compound	space group	case	method	computed smallest direct gap [eV]	measured
rhombohedral AgCuCl₂	R3̄m	-	GFN1-xTB (tight binding)	0.800	-
rhombohedral AlGa₃SbP₃	R3m	on the lattice of AlGa3AsP3	HSEsol	1.027	-
Bi3SbTe6	R-3m	-	PBE0@PBE	0.931	-
trigonal MgCd₂ZnTe₄	P3m1	-	PBE0	2.543	-
Ga4TeSe2S	R3m	+4.5% biaxial strain in the (0001) plane	r2SCAN+D4	0.488	-
monoclinic InGaAl₂N₄	Cm	-2% biaxial strain in the (001) plane	HSE06@PBE	2.970	-
rhombohedral Cd₂TiSnO₆	R3	+2% biaxial strain in the (0001) plane	GGA-PBEsol	2.133	-
CsPbCl2Br	P4/mmm	-3% uniaxial strain along [100]	revPBE	1.576	unstrained CsPbCl2Br (alloy, Pnma): band gap 2.88 eV
CuPt-ordered GaP₀.₅As₀.₅	R3m	-1% uniaxial strain along [11-20]	PBE0@PBE	2.120	GaP0.5As0.5 (alloy, F-43m): smallest direct gap 2.04 eV (polycrystal, 1e+17 carriers per cm³, 300 K, electroreflectance)
cubic strontium titanate	-	-	PBEsol+U	2.470	smallest direct gap 3.85 eV (spectroscopic ellipsometry at room temperature)
orthorhombic GeSiCSn	Pmn2₁	+2% uniaxial strain along [001], other dimensions held	HSE	0.903	-
tetragonal NaZnP	P4/nmm	+1.5% uniaxial strain along [001]	HSE06@PBE	1.783	-
orthorhombic ordered Ga₀.₇₅Al₀.₂₅P	Amm2	at 1.5 GPa	WC	1.460	-
stishovite (silica)	P4₂/mnm	+1.2% shear strain between [100] and [001]	GLLB-SC	8.969	unstrained SiO2 (P42/mnm): optical gap 8.75 eV (single crystal, 290 K, optical absorption threshold)
zinc-blende ZnSe	F-43m	-	PBE0@PBE	2.863	band gap 2.7 eV (zincblende, 298 K)
zinc-blende GaP	F-43m	+0.8% biaxial strain in the (001) plane	HSE06@PBE	2.307	unstrained GaP (F-43m): smallest direct gap 2.9 eV
trigonal InGaAlN₃	P3m1	+2.4% uniaxial strain along [0001], other dimensions held	HSE06@PBE	1.719	-
hexagonal AlBNP	P6̄m2	-	HSE	0.806	-
tetragonal ordered Hf₀.₂₅Zr₀.₇₅O₂	P4̄m2	-	rev-vdW-DF2	4.113	-
hexagonal ordered W₀.₂₅Mo₀.₇₅Se₂	P6̄m2	+1.5% biaxial strain in the (0001) plane, other dimensions held	DFT-LDA	1.279	-
MgGeO3	C2/m	+1.5% uniaxial strain along [100], other dimensions held	HSE06@PBE	4.475	unstrained MgGeO3 (Pbca): optical gap 5.68 eV (polycrystal, 295 K, diffuse reflectance)
orthorhombic Li₂HgGeO₄	C222₁	+3% uniaxial strain along [010]	GGA-PBE	1.555	-
tetragonal Sr₂ZrSnO₆	P4/mmm	-	r²SCAN	3.447	-
rhombohedral Mg₅ZnO₆	R3	-	HSE06@PBE	4.462	-